{"formula": "HfZrCN", "sg": "P4/mmm, No. 123", "case": "at 3 gigapascals", "xc": "PET-MAD-S 1.6 (machine-learned potential)", "remark": "without LO-TO splitting", "highest phonon wavenumber at q = 0 (without LO–TO splitting) [1/cm]": 509}
{"formula": "Tl2PbSnI6", "sg": "P4/mmm, No. 123", "xc": "PET-MAD-S 1.6 (machine-learned potential)", "remark": "without LO-TO splitting", "highest phonon wavenumber at q = 0 (without LO–TO splitting) [1/cm]": 128}
{"formula": "Ga6PAs2Sb3", "sg": "Pm, No. 6", "xc": "PBEsol", "remark": "without LO-TO splitting", "highest phonon wavenumber at q = 0 (without LO–TO splitting) [1/cm]": 329}
{"formula": "Pb2NbZrO6", "sg": "P4/mmm, No. 123", "case": "with the lattice vectors of Pb2NbTiO6", "xc": "SevenNet-l3i5 (machine-learned potential)", "remark": "without LO-TO splitting", "highest phonon wavenumber at q = 0 (without LO–TO splitting) [1/cm]": 771}
{"formula": "SnGeS2", "sg": "P4/nmm", "xc": "rev-vdW-DF2", "remark": "without LO-TO splitting", "highest phonon wavenumber at q = 0 (without LO–TO splitting) [1/cm]": 242}
{"formula": "Sr2ZrPbO6", "sg": "P4/mmm, No. 123", "xc": "SevenNet-l3i5 (machine-learned potential)", "remark": "without LO-TO splitting", "highest phonon wavenumber at q = 0 (without LO–TO splitting) [1/cm]": 739}
{"formula": "BSb", "sg": "P63/mmc", "xc": "rev-vdW-DF2", "remark": "without LO-TO splitting", "highest phonon wavenumber at q = 0 (without LO–TO splitting) [1/cm]": 703}
{"formula": "PbSnO3", "sg": "Amm2, No. 38", "case": "(010)-plane biaxial strain: +0.75%", "xc": "PET-MAD-S 1.6 (machine-learned potential)", "remark": "without LO-TO splitting", "highest phonon wavenumber at q = 0 (without LO–TO splitting) [1/cm]": 637}
{"formula": "GaAl2N2As", "sg": "P3m1", "xc": "PBE", "remark": "without LO-TO splitting", "highest phonon wavenumber at q = 0 (without LO–TO splitting) [1/cm]": 688}
{"formula": "AgCuAl2", "sg": "P-3m1, No. 164", "xc": "EAM (force field)", "remark": "without LO-TO splitting", "highest phonon wavenumber at q = 0 (without LO–TO splitting) [1/cm]": 250}
{"formula": "ordered Si2.5Ge0.5Sb4", "sg": "Pm, No. 6", "xc": "PET-OMat-S (machine-learned potential)", "remark": "without LO-TO splitting", "highest phonon wavenumber at q = 0 (without LO–TO splitting) [1/cm]": 326}
{"formula": "orthorhombic perovskite RbNbO3", "xc": "PBEsol", "remark": "without LO-TO splitting", "highest phonon wavenumber at q = 0 (without LO–TO splitting) [1/cm]": 593}
{"formula": "alpha-Ti", "sg": "P63/mmc", "case": "+0.5% biaxial strain in the (0001) plane", "xc": "GFN1-xTB (tight binding)", "remark": "without LO-TO splitting", "highest phonon wavenumber at q = 0 (without LO–TO splitting) [1/cm]": 303}
{"formula": "La2BiInO6", "sg": "P-6m2", "xc": "MACE-MPA-0 (machine-learned potential)", "remark": "without LO-TO splitting", "highest phonon wavenumber at q = 0 (without LO–TO splitting) [1/cm]": 590}
{"formula": "BaSrTi2O6", "sg": "Amm2, No. 38", "case": "uniaxial [001] strain of -4.5%, laterally clamped", "xc": "PBEsol", "remark": "without LO-TO splitting", "highest phonon wavenumber at q = 0 (without LO–TO splitting) [1/cm]": 733}
{"formula": "LiCl", "sg": "P63mc", "case": "+3% shear strain between [0001] and [11-20]", "expt.": "LiCl (Fm-3m): highest zone-centre phonon 201 cm⁻¹ (film, far-infrared transmission)", "xc": "LDA", "remark": "without LO-TO splitting", "highest phonon wavenumber at q = 0 (without LO–TO splitting) [1/cm]": 378}